{"formula": "SnHfMg", "sg": "P63/mmc", "xc": "r²SCAN", "mean atomic volume [Å³/atom]": 21}
{"formula": "WSi2N4", "sg": "P63/mmc", "xc": "r2SCAN+rVV10", "mean atomic volume [Å³/atom]": 10}
{"formula": "rhombohedral Bi2Te3", "sg": "R-3m", "case": "no spin", "expt.": "Bi2Te3 (R-3m): volume 33.95 Å³/atom (diffraction)", "xc": "r2SCAN+rVV10", "mean atomic volume [Å³/atom]": 35}
{"formula": "WMnHgBr7", "sg": "C2", "xc": "r2SCAN+U+rVV10", "mean atomic volume [Å³/atom]": 30}